Compound; Space group; Case; Functional; Remark; Result; measured
rubidium copper trichloride; I4/mcm, No. 140; (100) surface, slab thickness = 14.1 Å; PET-OMat-S (machine-learned potential); -; surface energy 0.08 J/m2; -
RhTaO4; P2/c, No. 13; -; r2SCAN+D3(BJ)-ATM; -; "calculated widest gap near the Fermi level 0.990 eV; calculated gap between filled and empty levels 0.990 eV"; -
Y2Pt6P; C2/m, No. 12; S at the P position (S_P), with 25% sulfur; r²SCAN; -; density of states within about 0.4 eV of the Fermi level 0.378 states/eV per atom; -
silicon pyrophosphate; P21/c, No. 14; -; HSE; -; "calculated widest gap near the Fermi level 7.498 eV; calculated gap between filled and empty levels 7.498 eV"; -
Sn2Te5; C2/m, No. 12; (100) surface, slab thickness = 11.7 Å; TM; -; electron affinity 3.76 eV; -
MgHg3Se2Te2; Pmm2, No. 25; neutral vacancy on the Te sublattice (V_Te) (next to 2 Hg and 2 Mg), 32-site supercell, all Δμ = 0 relative to the elemental phases; HSE; doubtful: it includes the strain energy of another functional's geometry; formation energy 2.25 eV; -
Mg3Zn8Ga; Cm, No. 8; neutral vacancy on the Zn sublattice (V_Zn) (site 5 of 6), 36-site supercell, all Δμ = 0 relative to the elemental phases; LDA; doubtful: it includes the strain energy of another functional's geometry; formation energy 0.79 eV; -
ZnAs2; P43212; (001) surface, 9.7 Å film; r2SCAN+D3(BJ)-ATM; -; electron affinity 3.57 eV; -
Zr4FeNi; I422, No. 97; Cu at the Fe position (Cu_Fe), substituted fraction x = 1/4; r²SCAN; -; substitution energy -0.49 eV; -
Ba3Ta2O7; I4/mmm, No. 139; -; GGA-PBEsol; -; density of states within about 0.4 eV of the Fermi level 0.245 states/eV per atom; -
Sc4SbS3; P63/mmc, No. 194; Mn at the Sb position (Mn_Sb), substituted fraction x = 1/6; GGA-PBEsol; doubtful; substitution energy 3.26 eV; -
HfNbTi2O8; Immm, No. 71; neutral vacancy on the O sublattice (V_O) (next to 1 Nb and 2 Ti), 36-atom supercell; r²SCAN; -; "density of states within about 0.4 eV of the Fermi level 0.318 states/eV per atom; spin polarisation near the Fermi level 54.19 %; net spin moment of the cell 2.996 μB; largest spin moment on one atom 0.326 μB"; -
CrIn2SbO8; Cmmm; Cl substituting for O (next to 1 Cr), 1 in 16; SCAN+rVV10; doubtful: the cells may differ in a second way, such as a distortion that only some of them made, so their differences needn't come from the stated change; "calculated widest gap near the Fermi level 0.599 eV; calculated gap between filled and empty levels 0.290 eV"; -
PtPdSi4; R-3m, No. 166; (11-20) surface, slab thickness = 6.1 Å; GGA-PBEsol; -; surface energy 1.19 J/m2; -
CaFePC; P4/nmm; -; PET-OMat-S (machine-learned potential); -; volume 14.5 Å³/atom; -
HfPtNiIn; F-43m; (110) surface, 9.0 Å film; r²SCAN; -; "mean distance to the nearest neighbour 2.655 Å; distance between the film's outermost nuclei 7.241 Å; shortest distance between two atoms 2.591 Å"; -
MgPd9Zn2; P4/mmm, No. 123; -; BEEF-vdW; -; density of states within about 0.4 eV of the Fermi level 0.850 states/eV per atom; -
Pd2Cu7AlSn2; Imm2, No. 44; -; PET-OMat-S (machine-learned potential); -; "shear modulus (Hill average) 30.05 GPa; Young's modulus (Hill average) 83.18 GPa; highest zone-centre vibration of the computed cell 274.3 cm⁻¹; energy of mixing from Pd2Cu7Sn3 and Pd2Cu7Al3 in the Imm2 structure 0.944 meV/atom; Poisson's ratio (Hill average) 0.384; longitudinal speed of sound in a polycrystal 4.231 km/s"; -
Fe3ZnC; Pm-3m, No. 221; neutral vacancy on the Zn sublattice (V_Zn), 35-site supercell, all Δμ = 0 relative to the elemental phases; OFR2; doubtful: it includes the strain energy of another functional's geometry; formation energy 2.37 eV; -
Ba2CoAgN; P4/mmm, No. 123; B at the N position (B_N), substituted fraction x = 1/6; MACE-MPA-0 (machine-learned potential); -; substitution energy 2.19 eV; -
InHBr; C2/m, No. 12; (001) surface, slab thickness = 17.9 Å; LDA; -; electron affinity 3.30 eV; -
Y3Ir2Pd; Cmmm; neutral Ir vacancy, 24-atom cell; r²SCAN; -; "mean outward shift of the defect site's first shell of neighbours 0.003 Å; largest shift of a host atom 0.036 Å"; -
SbVO4; I41/a; -; HSE; -; "density 5.457 g/cm³; mean distance to the nearest neighbour 1.823 Å; lattice constant a 5.039 Å; lattice constant c 11.35 Å; mean distance from Sb to its 8 nearest neighbours 2.392 Å"; SbVO4 (P42/mnm): density = 5980 kg/m³
MnFe2Ni3; P4/nmm; -; MEAM (force field); -; volume 11.6 Å³/atom; -
Pt5Se9Te; P3m1; -; HSE06+D3(BJ); -; density of states within about 0.4 eV of the Fermi level 0.176 states/eV per atom; -
ZrMo2Se4Te2; -; neutral vacancy on the Mo sublattice (V_Mo) (next to 3 Se and 3 Te) in a sheet, 27-site supercell, all Δμ = 0 relative to the elemental phases; LDA; doubtful: it includes the strain energy of another functional's geometry; formation energy 3.09 eV; -
Ag4Br3I; I-42m, No. 121; neutral vacancy on the Ag sublattice (V_Ag), 32-atom supercell; HSE; -; "calculated widest gap near the Fermi level 2.563 eV; calculated gap between filled and empty levels 0.000 eV"; undoped AgBr0.75I0.25 (alloy, Fm-3m): band gap = 2.45 eV (4.2 K, analysis of the indirect optical absorption edge)
Ca2SnS4; Pbam; neutral S-on-Sn antisite, 28-atom cell; DD-PBE0; -; "calculated widest gap near the Fermi level 2.034 eV; calculated gap between filled and empty levels 2.034 eV"; undoped Ca2SnS4 (orthorhombic): band gap = 2.32 eV
Ag2GaBO4; I-4, No. 82; (100) surface, slab thickness = 4.8 Å; GGA-PBEsol; -; surface energy 0.67 J/m2; -
Y5Ge3; Fmmm, No. 69; neutral H interstitial (H_i), Y-rich environment, 32 atoms per supercell; HSE; doubtful: it includes the strain energy of another functional's geometry; formation energy -1.11 eV; -
CuZnBi; F-43m, No. 216; (110) surface, slab thickness = 10.9 Å; BEEF-vdW; -; work function 4.47 eV; -
beta-diniobium carbide; -; Mn at the Nb position (Mn_Nb), substituted fraction x = 1/18; HSE; -; substitution energy 1.99 eV; -